## CNNb2 [Pnnm, orthorhombic]
SevenNet-0 (machine-learned potential) results
V/N: 11 Å³/atom

## Br2Cd3Cl2F2 [Fmmm, orthorhombic]
SevenNet-0 (machine-learned potential) results
V/N: 30 Å³/atom

## NbO4P [Cmmm, orthorhombic]
PBEsol results
V/N: 9 Å³/atom

## moncheite (PtTe2)
PBEsol results
V/N: 24 Å³/atom
observed: volume = 24.43 Å³/atom (diffraction)

## wurtzite HgTe
r²SCAN results
V/N: 36 Å³/atom
observed: HgTe (F-43m): volume = 34.01 Å³/atom (diffraction)

## CoGe2 [P-3m1]
MACE-MPA-0 (machine-learned potential) results
V/N: 15 Å³/atom

## PdNiSi2 [P21]
PET-OMat-S (machine-learned potential) results
V/N: 13 Å³/atom

## Sc6Al3InN10 [Pm]
PET-MAD-S 1.6 (machine-learned potential) results
V/N: 11 Å³/atom